## ordered CsCaP₀.₅As₀.₅ (I-4m2, #119)
DFT-PBEsol results
atomic volume: 35 Å³/atom

## AuAlS₂ (P4₂/m, #84)
DFT-PBEsol results
remark: doubtful: it relaxed to a cell whose proportions differ from the given one's by over 8%
compression modulus: 13 GPa

## BaScB₂O₆ (R-3, #148)
SevenNet-0 (machine-learned potential) results
G_H: 25.05 GPa
VRH Young's modulus: 67.03 GPa
single-crystal elastic constant C11: 141.9 GPa
single-crystal elastic constant C12: 61.81 GPa
single-crystal elastic constant C13: 48.05 GPa
single-crystal elastic constant C33: 69.74 GPa

## HIrS₂ (Pmn2₁, #31)
r2SCAN+D3(BJ) results
direction-averaged hole mass m_h (harmonic mean): 0.305 m0
median optical excitation energy: 3.531 eV

## BaSnZrTiO₆ (P4mm, #99)
SevenNet-0 (machine-learned potential) results
formation enthalpy: -2.8 eV/atom

## ordered In₀.₁₂₅Ga₀.₁₂₅Al₀.₇₅Sb (Cm, #8)
DFT-HSE06 results
lattice parameter along the a axis: 29.82 Å
b lattice parameter: 4.382 Å
lattice constant c: 7.587 Å
ρ: 4.574 g cm⁻³
average nearest-neighbor distance: 2.675 Å
conventional unit cell angle β: 104.7 °

## LaPtGa5 (P4/mmm)
PET-OMat-S (machine-learned potential) results
G_H: 44.92 GPa
VRH Young's modulus: 111.8 GPa
single-crystal elastic constant C11: 146.8 GPa
single-crystal elastic constant C12: 21.63 GPa
single-crystal elastic constant C13: 46.73 GPa
single-crystal elastic constant C33: 133.9 GPa

## InGaO₃ (P6₁, #169), -3% [0001] uniaxial strain
DFT-PBEsol results
atomic volume: 16 Å³/atom
lab value: unstrained InGaO3 (P63/mmc): volume 11.42 Å³/atom (diffraction)

## CIN (R3m, #160), at a pressure of 1 GPa
rVV10 results
direction-averaged hole mass m_h (harmonic mean): 2.270 m0

## Cu2GeTe3 (Cc)
MS1 results
remark: doubtful: it includes the strain energy of another functional's geometry
relative energy E_rel (reference: Imm2 ordering): 3.026 meV per atom

## C3H9ClSn (P21/m)
HSE06+D3 results
atomic volume: 12 Å³/atom

## Hf₆InGaN (P3m1, #156)
r2SCAN-L results
atomic volume: 19 Å³/atom

## TiW₂CrN₄ (P-6m2, #187)
DFT-r2SCAN results
remark: doubtful
spin polarization near the Fermi level: 54.96 %
largest single-site spin moment (m_max): 2.064 Bohr magnetons

## LiLaS₂ (R-3m, #166)
sX-LDA results
electron effective mass m*: 0.44 m0

## Ba₂PbMnO₆ (P-3m1, #164), ↑↑↓ spin order
DFT-HSE06 results
remark: doubtful
energy difference ΔE with respect to the FM-initialised solution: -9.875 meV per Mn atom

## Au₂InBi (P4/mmm, #123), -1.5% [100] uniaxial strain
rMGGAC results
remark: doubtful: the run may have ended in a false, metastable or unconverged electronic or spin state
density of electronic states g(E) within roughly 0.2 eV on either side of the Fermi level: 0.414 states/eV per atom
average Fermi velocity: 10.12 10⁵ m/s

## CoMn (P3m1, #156), ε_biax = -2.4% in the (10-10) plane
r2SCAN-L results
density of electronic states g(E) within roughly 0.2 eV on either side of the Fermi level: 1.185 states/eV per atom
average Fermi velocity: 2.634 10⁵ m/s
spin polarization near the Fermi level: -4.38 %
largest single-site spin moment (m_max): 1.365 Bohr magnetons

## Ti₅WRu₄ (P4/mmm, #123)
DFT-r2SCAN results
atomic volume: 15 Å³/atom

## Fe₂Pd₃Pt₂Ni (Amm2, #38), -4.5% [010] uniaxial strain
MACE-MPA-0 (machine-learned potential) results
energy relative to the unstrained structure: 25.19 meV per atom
tension-positive uniaxial stress: -13.69 GPa

## ordered In₀.₆Ga₀.₄P₀.₄As₀.₆ (Imm2, #44), ε_biax = -3.6% in the (010) plane
TPSSh results
calculated band gap E_g: 0.8 eV

## IrN₂ (P2₁/c, #14), +0.5% [010] uniaxial strain
DFT-r2SCAN results
electron effective mass m*: 1.50 m0

## PdTeO3 (P21/m)
DFT-r2SCAN results
electron effective mass m*: 0.64 m0

## Ca4As2HBr (R-3m)
rMS-RPBEl results
formation enthalpy: -1.2 eV/atom

## CoSi2 (I4/mcm)
revTPSS results
calculated band gap E_g: 0.0 eV